| Compound | lab value | Functional | Mean atomic volume [Å^3/atom] |
|---|---|---|---|
| alpha-aluminium | volume 16.41 Å³/atom (diffraction) | PW91 | 16.6 |